First-principles data

orthorhombic BaMgTe₂O₇ (space group Ama2), +3% strain along the [100] axis, no transverse cell relaxation | PET-OMat-S (machine-learned potential) | E(ε) − E(0) 7.899 meV per atom | uniaxial stress σ (positive in tension) 5.564 GPa
CdCl2-type nickel dichloride, (0001) biaxial strain, ε = -3% | B3LYP | net spin moment 0.67 μB/atom
Ga₂TeSe, freestanding sheet | HSE06@PBE (remark: doubtful) | VBM depth below vacuum 5.87 eV
orthorhombic KCuZrS₃ (space group Cmcm), (100) biaxial strain, ε = -1% | PBE | atomic volume 21.7 Å³/atom
hexagonal Pb₂Ag₂CTe (space group P6̄m2) | r2SCAN+rVV10 | computed electronic band gap 0.00 eV
trigonal GaAlCO (space group P3m1), 10 GPa | PBEsol | cell length a 3.235 Å | c 4.966 Å | mass density 4.600 g/cc | average nearest-neighbor distance 1.884 Å | smallest first-neighbour distance of aluminum 1.895 Å | distance from aluminum to the furthest atom in its first coordination sphere 1.918 Å
K2TaCl6 (space group Fm-3m), at 1 GPa | PBEsol | electronic density of states near the Fermi level (within about 0.2 eV) 0.731 states/eV per atom
tetragonal TiHfCN (space group P4/mmm) | PBE | elastic modulus C13 113.0 GPa | elastic modulus C33 617.1 GPa | elastic modulus C44 191.3 GPa | Hill-averaged Poisson ratio 0.194 | isotropic aggregate V_P 7.414 km s⁻¹ | transverse acoustic velocity v_T in polycrystalline form 4.568 km s⁻¹; vs measured: TiHfCN (alloy, Fm-3m): Poisson's ratio 0.21 (sound velocity)
SnGe2Se3 (space group P3m1) | PBEsol (remark: without LO-TO splitting) | highest Γ-point phonon frequency 189 1/cm
hexagonal Cr₄CAsP (space group P6̄2m) | PBE | maximum local spin moment 0.010 μB
rhombohedral GeSi₃ (space group R3m), (0001) biaxial strain, ε = -3% | PBE | wavenumber of the lowest-lying optical phonon at the Brillouin zone centre (negative if imaginary) 92.85 1/cm
alpha-cristobalite SiO2 (space group P41212) | PBE+D3 | computed electronic band gap 5.96 eV; vs measured: SiO2 (amorphous): band gap 8.9 eV (approximate)